DFT results

compound & symmetry & system & theory & remark & result & experiment \\
\hline
Al₂In₂P₃Sb & R3m & +2% biaxial strain in the (11-20) plane & hybrid DFT (HSE06) & without LO-TO splitting & highest optical phonon frequency at Γ 425 cm-1 & - \\
intermetallic Pd₃Au & I4/mmm & at 2 GPa & HISS & doubtful: it relaxed to a cell whose proportions differ from the given one's by over 8% & lowest zone-centre optic mode frequency (negative when imaginary) 120.8 cm-1 & - \\
intermetallic Al₂AgCu₅ & P4/mmm & - & LDA (VWN) & - & calculated band-gap energy 0.00 eV & - \\
intermetallic Pd₂AgSn₂ & P-3m1 & - & DFT (PBEsol) & - & c-axis resistivity–mean free path product 16.51 10⁻¹⁶ Ω m² & - \\
V4InAlC2 & P-6m2 & - & MACE-MPA-0 (machine-learned potential) & - & C44 88.93 GPa; VRH Poisson's ratio 0.274; vL (polycrystal) 7.077 km/s; vt (polycrystal) 3.950 km/s; elastic Debye temperature θD 561.2 K & - \\
potassium barium tin iodide K₂BaSnI₆ & R3 & -0.8% uniaxial strain along [11-20] & hybrid DFT (HSE06) & - & calculated band-gap energy 3.61 eV & - \\
yttrium scandium indium nitride YSc₂InN & P4/mmm & +1.5% uniaxial strain along [110] & DFT (LDA) & - & density of states within about 0.2 eV of the Fermi energy 0.439 states/eV per atom; strain energy per atom 2.806 meV per atom; uniaxial stress (tension positive) 3.339 GPa & - \\
V2Al & Cmcm & +1% biaxial strain in the (010) plane & hybrid DFT (HSE06) & - & V/N 13.8 Å³ per atom & - \\
HfZrS4 & P2/m & -1.6% biaxial strain in the (001) plane & rev-vdW-DF2 & - & strain energy per atom 3.551 meV per atom; half-trace of the in-plane stress tensor (compression negative) -1.601 GPa & - \\
magnesium cadmium zinc selenide Mg₂CdZnSe₄ & I-42m & - & DFT (r2SCAN) & - & harmonic mean of the directional hole effective masses 0.408 mₑ & - \\
CdZn₂MgS₃Se & Cm & - & vdW-DF-C09 & - & harmonic mean of the directional hole effective masses 0.390 mₑ; energy of mixing ΔE_mix (reference states: MgCd₃S₃Se and MgZn₃S₃Se, both in space group Cm) 6.168 meV per atom & - \\
lutetium gallium oxide Lu₃GaO₆ & Cmc2₁ & at 12 GPa & PBEsol0 & - & calculated band-gap energy 6.01 eV & - \\
HgCdSeTe & Pm & +1.6% uniaxial strain along [001], other dimensions held & DFT (r2SCAN) & - & nearest-neighbor distance averaged over all atoms 2.733 Å; smallest first-neighbour distance of selenium 2.688 Å; distance from selenium to the furthest atom in its first coordination sphere 2.753 Å & - \\
Li2Sc2STe3 & C2 & on the lattice of Li2In2STe3 & DFT (r2SCAN) & - & low-frequency dielectric constant 8.1 & - \\
barium magnesium fluoride BaMgF₄ & Cmc2₁ & - & r2SCAN+D3(BJ)-ATM & - & direction-averaged optical dielectric constant 2.226; long-wavelength index of refraction (isotropic average) 1.492 & refractive index 1.4436 (single crystal, least principal value) \\
AgAu2Cu9 & P-3m1 & - & MACE-MPA-0 (machine-learned potential) & - & C44 39.10 GPa; VRH Poisson's ratio 0.343; vL (polycrystal) 4.164 km/s; vt (polycrystal) 2.037 km/s; elastic Debye temperature θD 285.5 K & - \\
TiMo₃C₂Ge₂ & P3m1 & - & vdW-DF2 & - & formation enthalpy -0.18 eV atom⁻¹ & - \\
magnesium zinc oxide MgZnO₂ & P4/mmm & at 5 GPa & rigid-ion Morse (force field) & - & V/N 9.0 Å³ per atom & - \\
GeHfO₃ & R3m & - & DFT (PBEsol) & - & bulk modulus B0 127 GPa & - \\
HgCoC₄N₄Se₃S & P1 & on the lattice of CdHgC4N4Se3S & GW (G0W0 from HSE06) & - & calculated band-gap energy 3.97 eV & - \\
CaBaGe₄S₁₀ & P1 & - & DFT (r2SCAN) & - & V/N 23.1 Å³ per atom & - \\
orthorhombic Cu₂GeSe₃ & - & -0.5% biaxial strain in the (010) plane & HSE12s & doubtful & calculated band-gap energy 0.33 eV & unstrained Cu2GeSe3 (Imm2): band gap 0.8 eV (thermal gap) \\
rutile-type SiO₂ & - & -2% uniaxial strain along [100] & DFT (r2SCAN) & - & lowest zone-centre optic mode frequency (negative when imaginary) 237.6 cm-1; average κL at room temperature 96.64 W/m-K; κ_lat ⊥ c at room temperature 78.38 W/m-K; κL along the c axis at room temperature 133.2 W/m-K; mean phonon thermal conductivity κph at room temperature, excluding phonon-isotope scattering 99.12 W/m-K & unstrained SiO2 (P42/mnm): thermal conductivity 80 W/(m K) (single crystal, 295 K, time-domain thermoreflectance) \\
scandium niobium oxide ScNbO₄ & P2₁/c & - & LAK & - & harmonic mean of the directional hole effective masses 2.835 mₑ & - \\